Calculated properties

compound, symmetry, case, functional, remark, result, experimental value
ScFe4P2, "P42/mnm, no. 136", -, DFT (PBEsol), -, net magnetic moment μ 0.35 Bohr magnetons per atom, -
La4RuAu, C2/c, "(100) surface, 8.3 Å film", r2SCAN meta-GGA, -, surface energy γ 0.85 J m⁻², -
Zr5TaAsN5, P1, far pair, HSE06 hybrid DFT, doubtful: it includes the strain energy of another functional's geometry, defect pairing energy (negative when pairing is favourable) -1.499 eV, -
BiIn3Sb2Te9, "P1, no. 1", -, HSE06+D3(BJ), -, calculated largest energy gap near the Fermi level 0.382 eV; calculated HOMO-LUMO energy gap ΔEHL 0.382 eV, -
Cu2In2Se3S, "C2, no. 5", -, PBEsol+U, doubtful: the gap is so narrow that the bands may be crossed or inverted, calculated band gap Eg 0.11 eV, "CuInSe1.5S0.5 (alloy, I-42d): band gap = 1.1 eV (film, 295 K, optical transmission)"
NiCu5Al4, P3m1, "Sn substituting for Al (site 1 of 4), 8.33% Sn", r2SCAN meta-GGA, doubtful, net μ_spin per cell 1.377 μ_B, -
B20 RuSi, -, "Pd substitutional on Si, 25% Pd", DFT-LDA, -, calculated HOMO-LUMO energy gap ΔEHL 0.000 eV, -
Tl2PtCl6, Fm-3m, "(111) surface, 22.4 Å film", DFT (PBEsol), -, CBM depth below vacuum 5.17 eV, -
Zr3S2Te4, "P3m1, no. 156", -, HSE12s, -, DOS within ~0.4 eV of EF 0.157 states/eV per atom, -
Cu2InSn, "Pmmn, no. 59", -, r2SCAN+D3(BJ), -, formation energy per atom 0.01 eV atom⁻¹, -
Ti5Zn2Ga5, "C2/m, no. 12", "neutral Zn-site vacancy, 36-atom cell", HSE06 hybrid DFT, -, DOS within ~0.4 eV of EF 0.428 states/eV per atom, -
Cu2CdGeSSe3, "Cm, no. 8", -, DFT (PBEsol), -, formation energy per atom -0.35 eV atom⁻¹, -
SrSbO2Cl, P21/m, "(010) surface, 4.2 Å film", SCAN+rVV10, -, CBM depth below vacuum 3.03 eV, -
V3W5, "P4/mmm, no. 123", "neutral vanadium-site vacancy (site 1 of 2), 32-atom cell", r2SCAN meta-GGA, -, DOS within ~0.4 eV of EF 0.676 states/eV per atom, -
TaNb4CN4 (110) surface, "I4mm, no. 107", 8.8 Å film, HSEsol, -, DOS within ~0.2 eV of EF 0.340 states/eV per atom, -
Ga4N3P, -, "(11-20) film, about 8 Å thick (on the ordered crystal's own axes), with As for the outermost P", HSE12, -, CBM depth below vacuum 3.79 eV, -
KNaHg2Br6, R-3, "(11-20) surface, 14.2 Å film", r2SCAN meta-GGA, -, mean NN distance 2.699 angstrom; film thickness measured between the outermost atomic centers 13.93 angstrom; minimum distance between any two atoms 2.482 angstrom, -
Au3Cu3Ga, "P63/m, no. 176", -, rMS-RPBEl, -, DOS within ~0.4 eV of EF 0.290 states/eV per atom, -
Sr4Sn4O11, Pm, "Pb substituting for Sn (5-fold site), 12.5% Pb", HSE06 hybrid DFT, -, calculated largest energy gap near the Fermi level 1.635 eV; calculated HOMO-LUMO energy gap ΔEHL 1.635 eV, -
Pd2CuSn, Pmmm, "neutral H interstitial, 32-atom cell", r2SCAN meta-GGA, -, DOS within ~0.4 eV of EF 0.428 states/eV per atom, -
AuAg2In, "I-4m2, no. 119", "Hg substitutional on In, 1 in 8", r2SCAN meta-GGA, "doubtful: the k-mesh, or the interpolation on it, may be too coarse", unit-cell parameter a 4.196 angstrom; lattice parameter c 8.333 angstrom, -
SrHOBr, "C2/m, no. 12", "N substitutional on O, 1 in 8", r2SCAN meta-GGA, -, ΔE_sub 5.16 eV, -
Cs3GaF6 (11-20) surface, "R-3, no. 148", 10.1 Å film, HISS+SOC, "doubtful: the cells may differ in a second way, such as a distortion that only some of them made, so their differences needn't come from the stated change", calculated lowest direct bandgap 8.087 eV, -
RbNaMg2P2, "P4mm, no. 99", "neutral Rb-site vacancy, 24-atom cell", r2SCAN+D3(BJ)-ATM, doubtful, net μ_spin per cell 0.470 μ_B; largest atomic spin magnetic moment 0.057 μ_B, -
B20 PdAl, -, "Ir substitutional on Al, 1 in 16", DFT (PBEsol), -, DOS within ~0.4 eV of EF 0.375 states/eV per atom, -
ScIn3Zn2N2, "Amm2, no. 38", -, PET-MAD-S 1.6 (machine-learned potential), -, highest Γ-point phonon frequency of the simulation cell 485.2 cm-1, -
TaTi3Mo2, "P4/mmm, no. 123", -, MACE-MPA-0 (machine-learned potential), -, second-order elastic constant C44 20.41 GPa; Poisson's ratio (Voigt–Reuss–Hill average) 0.380; vL (polycrystal) 4.563 km/s; polycrystalline transverse sound velocity 2.007 km/s; Debye temperature (elastic) 263.4 K, -
L12 MgPt3 (111) surface, -, 9.0 Å film, SCAN+rVV10, doubtful: it includes the strain energy of another functional's geometry, surface energy γ 2.01 J m⁻², -
Sc4Sb2AsTe, "P2/m, no. 10", "Co substitutional on As, 1 in 4", DFT (PBEsol), -, ΔE_sub 4.04 eV, -
tetragonal zircon BiVO4, "I41/amd, no. 141", "In substitutional on vanadium, 1 in 6", DFT (PBEsol), -, ΔE_sub 7.58 eV, -
Y3Cu4Zn2 (010) surface, "C2/m, no. 12", 8.5 Å film, r2SCAN meta-GGA, -, work function Φ 3.55 eV, -
Pt7Ge, "Fm-3m, no. 225", -, r2SCAN meta-GGA, -, unit-cell parameter a 7.875 angstrom, -